PET-OMat-S (machine-learned potential) predicts that LuGdTe2 (R-3m) has a shear modulus (Hill average) of 20.41 GPa, a Young's modulus (Hill average) of 54.85 GPa, an elastic constant C11 of 82.82 GPa, an elastic constant C12 of 33.56 GPa, an elastic constant C13 of 55.55 GPa and an elastic constant C33 of 75.64 GPa. PW91 gives TiIn3O6 (R3) a net magnetic moment of 0.02 μB/atom. optB88-vdW predicts that SrCu2Sb2 (P-3m1) has a density of states within about 0.2 eV of the Fermi level of 0.478 states/eV per atom. DFT (PBE) gives Hg6PAs3 (R-3m) (on the lattice of Cd6PAs3) a density of states at the Fermi level of 0.463 states/eV per atom. PET-OMAD-S (machine-learned potential) predicts that AlB2-type yttrium disilicide (under biaxial strain of +3% in the (0001) plane, other dimensions fixed) has a lowest optical phonon at the zone centre (negative if imaginary) of 154.5 cm⁻¹. rev-vdW-DF2 gives MgGeO2 (P4mm) (remark: doubtful: the cell is unstable against strain in DFT) an elastic constant C11 of 69.32 GPa, an elastic constant C12 of 82.22 GPa, an elastic constant C13 of 4.50 GPa, an elastic constant C33 of 15.93 GPa and an elastic constant C44 of -9.58 GPa. DFT (PBE) predicts that InGaSTe (Pm) (+0.8% biaxial strain in the (001) plane) (remark: doubtful: the k-points may have missed a band edge, or a crossing of bands) has a mean electron effective mass of 0.37 m_e. optB88-vdW predicts that WMo3S3Te5 (Cm) has a hole mass (harmonic mean over directions) of 1.960 m_e. MACE-MPA-0+D3(BJ) (machine-learned potential) predicts that cubic perovskite cesium calcium fluoride (Pm-3m) (under biaxial strain of +2% in the (001) plane, other dimensions fixed) has an energy relative to the unstrained cell of 5.241 meV/atom and a mean in-plane stress, positive in tension of 2.113 GPa. DFT (PBE) gives Cu2SiO4 (I41/amd) ((001) plane strained biaxially by +0.8%) a volume of 11.4 Å³/atom. MACE-MPA-0 (machine-learned potential) predicts that ZrO2 (Pca21) (+2.25% uniaxial strain along [001]) has a volume of 12.0 Å³/atom. Experimentally, unstrained ZrO2 (Pca21) has a volume of 11.28 Å³/atom (diffraction). DFT-LDA predicts that Ni9Pt2Co (P4/mmm) has a density of states within about 0.4 eV of the Fermi level of 1.535 states/eV per atom, a spin polarisation near the Fermi level of -57.67 % and a largest spin moment on one atom of 1.775 μB. PBE0@PBE predicts that layered α-lithium aluminum oxide has a computed smallest direct gap of 9.145 eV. PET-OMAD-S (machine-learned potential) gives SiGe5 (I-4m2) (at 3 GPa) a lowest optical phonon at the zone centre (negative if imaginary) of 69.87 cm⁻¹. DFT (r2SCAN) predicts that Li3CrS4 (P-43m) has an elastic constant C44 of 2.80 GPa, a largest spin moment on one atom of 1.062 μB and a Poisson's ratio (Hill average) of 0.302. PET-OMAD-S (machine-learned potential) gives Hf5Zr2C7 (C2/m) ((100) plane strained biaxially by -3%) an energy relative to the unstrained cell of 33.73 meV/atom and a mean in-plane stress, positive in tension of -15.81 GPa. DFT-LDA predicts that Li2CuO2 (Immm) (remark: doubtful) has a net magnetic moment of 0.18 μB/atom. In experiments on Li2CuO2 (Immm), the saturation moment per atom is 0.198 μB (single crystal, in a saturating field, 1.45 K, pulsed-field magnetization to 60 T). SevenNet-0 (machine-learned potential) predicts that ordered AgLiTa1.5Nb0.5O6 (R3) has an elastic constant C44 of 35.19 GPa, a Poisson's ratio (Hill average) of 0.312, a longitudinal speed of sound in a polycrystal of 4.720 km/s, a transverse speed of sound in a polycrystal of 2.465 km/s and an elastic Debye temperature of 358.8 K. GW (G0W0@PBEsol) predicts that InAlSb2 (R3m) (at 8 GPa) has a computed smallest direct gap of 1.656 eV. DFT (PBE) predicts that rutile germania has a mean electron effective mass of 0.24 m_e. GFN1-xTB (tight binding) predicts that zincblende aluminium phosphide (F-43m) ((110) plane strained biaxially by +1.6%) has a volume of 22.0 Å³/atom. LAK gives Nb5N6 (P63/mcm) a density of states within about 0.4 eV of the Fermi level of 0.312 states/eV per atom. MACE-MPA-0 (machine-learned potential) gives AgInSSe (I212121) a volume of 27.2 Å³/atom. DFT (r2SCAN) gives AlIn (Pm-3m) a volume of 21.7 Å³/atom. DFT-LDA predicts that Fe2SiO4 (ferrous orthosilicate) (Fmm2) (+6.75% shear deformation between [010] and [100]) (remark: doubtful) has a density of states within about 0.4 eV of the Fermi level of 0.580 states/eV per atom. DFT (PBEsol) gives Ni5AuZn6 (Pmmm) (+1% axial strain along [100] at fixed cross-section) a mean distance to the nearest neighbour of 2.520 Å, a shortest distance from Zn to its first shell of neighbours of 2.490 Å and a longest distance from Zn to its first shell of neighbours of 2.879 Å. MACE-MPA-0 (machine-learned potential) gives Sr5Sb3O12 (P-1) (uniaxial [010] strain of +0.8%) a volume of 14.8 Å³/atom. revPBE predicts that bcc antimony has a density of states within about 0.2 eV of the Fermi level of 0.646 states/eV per atom and a mean Fermi velocity of 13.82 10⁵ m/s. DFT (PBE) predicts that Mg2ZrSnO6 (Fm-3m) has a computed band gap of 0.81 eV. DFT-LDA gives GeC (germanium carbide) (P63/mmc) (at 2 GPa) (remark: doubtful: the gap is so narrow that the bands may be crossed or inverted) a computed smallest direct gap of 0.299 eV. DFT (r2SCAN) predicts that a free-standing 2D crystal of ordered In0.5Ga0.5Se (using the InGaS2 cell parameters) has a mean electron effective mass of 0.48 m_e. DFT (r2SCAN) gives LaSb3O9 (C2221) (remark: doubtful) a hole mass (harmonic mean over directions) of 3.973 m_e.